Computed values

lithium metal (Im3̄m) was studied in PET-OMAD-S (machine-learned potential), where its volume per atom equals 20 Å3/atom. In experiments on Li (Im-3m), the volume is 21.61 Å³/atom (293 K, diffraction).

An Al dopant on a Pb site (Al_Pb) in beta-lead monoxide (Pbcm) (1/16 substitution) was studied in rVV10, where its energy of substitution equals -2.1 eV.

A freestanding sheet of WSeTe (P6₃mc) (2-layer slab) was studied in DFT-PBE, where its theoretical smallest direct gap equals 0.831 eV.

Within DFT (LDA), a freestanding sheet of Bi₂PCl₂I (Pmn2₁) (layer count 1) is found to have an ionization energy of 5.2 eV.

The (001) surface of ScNbO4 (I41/a) (8.0 Å film) was studied in DFT-PBEsol, where its theoretical smallest direct gap equals 3.383 eV. When bulk ScNbO4 (monoclinic wolframite-type, P2/c) is measured, the band gap is 4.8 eV (powder, UV-vis diffuse reflectance).

Within DFT-PBEsol, the copper indium gallium oxide Cu₂InGaO₄ (P3̄m1) is found to have a theoretical maximum gap around the Fermi energy of 0.458 eV and a theoretical electronic gap between occupied and empty levels of 0.458 eV.

Within DFT-PBE, an As dopant on a P site (As_P) (next to 6 Ti) in WTiCP (P6̄m2) (1/8 substitution) is found to have an a-axis length of 3.195 Å, a lattice parameter c of 11.45 Å, an average distance from the dopant site to its 6 nearest neighbors of 2.558 Å and a volume change per atom of 0.725 %.

Within rev-vdW-DF2, ordered W₀.₅Mo₀.₅Te₂ (Cm) is found to have a mh* (harmonic average over directions) of 1.300 m0.